First-principles data

orthorhombic osmium diboride (space group Pmmn, no. 59); HSE06+D3; a-axis length: 2.827 Å; b-axis length: 4.629 Å; c-axis lattice parameter: 4.043 Å; vs experimental value: a = 2.873 Å (powder XRD, on the paper's own axes)